Within HSEsol, ordered Hf0.5Ti0.5O2 (010) in #18 (7.6 Å film) is found to have a calculated smallest direct gap of 4.189 eV.
Within r2SCAN+D3(BJ), 2H-AlP (10-10) (16.7 Å film) (remark: doubtful: it includes the strain energy of another functional's geometry) is found to have a surface energy of 1.06 J/m2.
monoclinic ZnWO4 (010) (17.5 Å film) was studied in GGA-PBEsol, where its ionization energy equals 7.22 eV.
ordered HgS0.5Te0.5 (11-20) in #156 (4.4 Å film) was studied in GGA-PBE, where its electron affinity equals 3.47 eV.
Within GGA-PBEsol, a neutral S vacancy (site 1 of 2) in Pb2SSe in P2/m (24-atom cell) is found to have a mean outward shift of the defect site's first shell of neighbours of -0.051 Å and a largest shift of a host atom of 0.104 Å.
Within r²SCAN, a Ga-for-Si substitution (Ga_Si) in Co3NiSi8 in #221 (1 in 16) is found to have a substitution energy of 0.61 eV.
Within GGA-PBE, Au2CdHfSn2 (11-20) in #160 (6.9 Å film) is found to have a density of states within about 0.2 eV of the Fermi level of 0.671 states/eV per atom.
Pt2Si (100) in #139 (6.0 Å film) was studied in GGA-PBE, where its calculated band gap equals 0.00 eV.
Within GGA-PBEsol, a substitutional Pt impurity (Pt_Ir) in face-centered cubic Ir (1 in 27) is found to have a lattice constant a of 3.836 Å, a mean distance from the doped site to its 12 nearest neighbours of 2.733 Å and a change in volume per atom of 0.255 %.
Mg7Ge7C2N12 in #2 (middle pair) was studied in PET-OMat-S (machine-learned potential), where its interaction energy of the pair (negative for attraction) equals 0.210 eV.
Within PET-MAD-S 1.6 (machine-learned potential), ordered K2Se1.5S1.5 in #1 is found to have a shear modulus (Hill average) of 8.73 GPa, a Young's modulus (Hill average) of 22.34 GPa, a highest zone-centre vibration of the computed cell of 452.8 cm⁻¹, an energy of mixing from K2S3 and K2Se3 in the Cmc21 structure of 24.61 meV/atom, a Poisson's ratio (Hill average) of 0.279 and a longitudinal speed of sound in a polycrystal of 3.225 km/s.
Within AM05, B31 NiSi (001) (11.2 Å film) is found to have a calculated band gap of 0.00 eV. When bulk NiSi (Pnma) is measured, the band gap is 0 eV (a metal, no gap).
Within GGA-PBE, the (010) surface of BiSb3SeTe5 in Cm (6.4 Å film) is found to have an electron affinity of 4.57 eV.
Within GGA-PBEsol, a neutral Zn vacancy (V_Zn) in Zn2SiO4 phase II (28-atom cell) (remark: doubtful) is found to have a net spin moment of the cell of 2 μB.
Within PET-OMAD-S+D3(BJ) (machine-learned potential), ordered Sb2S1.5Te1.5 in #8 is found to have a volume of 26.0 Å³/atom.
Within GGA-PBEsol, the (11-20) surface of SrAs2O6 in P-31m (4.9 Å film) is found to have an ionization energy of 6.59 eV.
Within PBE+D3(BJ), alpha-quartz SiO2 (0001) in #154 (11.0 Å film) is found to have an electron affinity of 4.22 eV. Experiment gives SiO2 (amorphous) an electron affinity of 0.9 eV (300 K, approximate).
Within GGA-PBEsol, rutile VO2 (001) in #136 (5.6 Å film) is found to have a work function of 4.80 eV. In the lab, VO2 (P21/c) shows a work function of 4.81 eV.
anti-CdI2-type Ti2O (10-10) in #164 (10.3 Å film) was studied in SevenNet-l3i5 (machine-learned potential), where its surface energy equals 1.52 J/m2.
orthorhombic ZnGeN2 (010) (9.7 Å film) was studied in GGA-PBE, where its mean distance to the nearest neighbour equals 1.881 Å, its distance between the film's outermost nuclei equals 8.486 Å and its shortest distance between two atoms equals 1.773 Å.
Within r²SCAN, a neutral vanadium vacancy (Vac_V) in 211 MAX phase V2AlC (32-atom cell) is found to have a mean outward shift of the defect site's first shell of neighbours of 0.004 Å and a largest shift of a host atom of 0.058 Å.
Within r2SCAN+rVV10, a sheet of Y2GeI2 in R-3m (3 layers) is found to have an electron affinity of 4.33 eV.
ordered In0.25Al0.75 (0001) in #194 (10.3 Å film) was studied in RPBE (remark: doubtful: it includes the strain energy of another functional's geometry), where its surface energy equals 0.50 J/m2.
Within GGA-PBE, an In-for-Mg substitution (In_Mg) in spinel MgRh2O4 (1 in 8) (remark: doubtful) is found to have a substitution energy of 3.39 eV.